DFT-PBEsol gives monoclinic Ce3TiO8 (space group No. 12) a theoretical band gap of 1.79 eV.
DFT-PBEsol gives trigonal ZrSi3C2Ge2 (space group No. 156) (P = 15 GPa) a theoretical band gap of 0.00 eV.
PBE0@PBE gives β-GaAlO3 a theoretical band gap of 5.89 eV. Experimentally, GaAlO3 (alloy, R-3c) has a band gap of 6.45 eV (film, XPS energy-loss onset).
optB86b-vdW predicts that a nanosheet of WTiMoS6 (uniaxial strain εyy = -1%, y in-plane and ⊥ shortest lattice vector) has a theoretical band gap of 0.35 eV.
DFT-HSE06 predicts that orthorhombic GeSi2O6 (space group No. 21) has a theoretical band gap of 6.55 eV.
DFT (LDA) gives hexagonal cesium manganese iodide (CsMnI3) (space group No. 194) ([1-100], [0001] shear strain component = +1.2%) a theoretical band gap of 1.14 eV.
DFT (LDA) gives tetragonal La2AlGaO6 (space group No. 123) a theoretical band gap of 3.15 eV.
DFT (LDA) gives SrTi2PbO6 (space group P4/mmm) (at 2 GPa) a theoretical band gap of 1.94 eV. In the lab, Pb0.5Sr0.5TiO3 (alloy) shows an optical gap of 3.55 eV (film).
HSE06@PBE gives rhombohedral Ge3SiO8 (space group No. 148) (-1.2% biaxial strain parallel to (0001)) a theoretical band gap of 3.55 eV.
HSE06@PBE predicts that hexagonal Al2SeS (space group No. 187) (+2.4% biaxial strain parallel to (0001)) has a theoretical band gap of 1.79 eV.
HSE06@PBE gives tetragonal Mg2SnSiN4 (space group No. 82) (ε = +1.5% along [100], all other strain components zero) a theoretical band gap of 3.42 eV.
GW (G₀W₀@PBE) predicts that CaF2 (space group Fm-3m) (+3% uniaxial strain along [001], other dimensions held) has a theoretical band gap of 10.45 eV. In the lab, unstrained CaF2 (Fm-3m) shows a band gap of 12.5 eV.
DFT-HSE06 gives tetragonal InGa4As5 (space group No. 119) a theoretical band gap of 1.07 eV. Measurements on Ga0.8In0.2As (alloy, F-43m) find a band gap of 1.13 eV (film, 300 K, direct, epitaxial single crystal on (100) GaAs, n = 1e17 to 1e18 cm-3, electroreflectance).
MS2 gives AuMn (space group Pm-3m) (remark: not the ground state) a theoretical band gap of 0.00 eV. Measurements on AuMn (phase not stated) find a band gap of 0 eV (metallic, no gap).
DFT-HSE06 predicts that CdRh2O4 (space group Fd-3m) (on the lattice of ZnRh2O4) has a theoretical band gap of 2.95 eV.
PBE0 predicts that monoclinic Ga5As3Sb2 (space group No. 8) (-3.6% biaxial strain parallel to (001)) (remark: doubtful: the step to a band edge, which was taken from another method's bands, may not hold here) has a theoretical band gap of 1.56 eV. When GaAs0.6Sb0.4 (alloy, F-43m) is measured, the band gap is 0.95 eV (298 K, E0 transition; flash-evaporated films and bulk samples, optical measurement).